We ran DFT-PBE on CuPt-ordered GaAlAs2 and found that its average volume per atom is 23.8 Å³ per atom.

When Si3Ge (space group P3m1) is calculated with Tersoff (force field), the average volume per atom is 20.6 Å³ per atom.

We ran DFT-PBEsol on Cs2CdPbBr6 (space group P4/mmm) and found that its average volume per atom is 36.6 Å³ per atom.

We ran PET-OMAD-S (machine-learned potential) on CdZn4S5 (space group I-4m2) and found that its average volume per atom is 20.2 Å³ per atom.

We ran DFT-PBEsol on SnGe (space group Fmmm) and found that its average volume per atom is 23.3 Å³ per atom.

When TiMoN2 (space group P-3m1) is calculated with SevenNet-0 (machine-learned potential), the average volume per atom is 10.0 Å³ per atom.

We ran MACE-MPA-0 (machine-learned potential) on Sc3SN2 (space group Immm) and found that its average volume per atom is 13.3 Å³ per atom.

We ran DFT-PBE on wurtzite GaSb (space group P63mc) and found that its average volume per atom is 30.0 Å³ per atom.

When Sc2AsPO8 (space group I-4m2) is calculated with DFT-r2SCAN, the average volume per atom is 11.0 Å³ per atom.

We ran DFT-PBE on SnPbGeSi3N8 (space group Pm) and found that its average volume per atom is 12.9 Å³ per atom.

When Os2P2NCl (space group Pc) is calculated with DFT (LDA), the average volume per atom is 13.6 Å³ per atom.

When PdPtCd4Mg2 (space group Pmm2) is calculated with DFT-PBE, the average volume per atom is 18.9 Å³ per atom.

When Ti2HfCN2 (space group Imm2) is calculated with DFT-PBEsol, the average volume per atom is 10.3 Å³ per atom.

As measured, AgInSe2 (I-42d) has a volume of 27.27 Å³/atom (diffraction). When AgInSe2 (space group P3m1) is calculated with DFT (LDA), the average volume per atom is 26.9 Å³ per atom.

We ran DFT-PBE on MgZnH4Se2O10 (space group P-1) and found that its average volume per atom is 11.3 Å³ per atom.

We ran DFT-PBEsol on Al2InGaAs2Sb2 (space group Pmm2) and found that its average volume per atom is 27.1 Å³ per atom.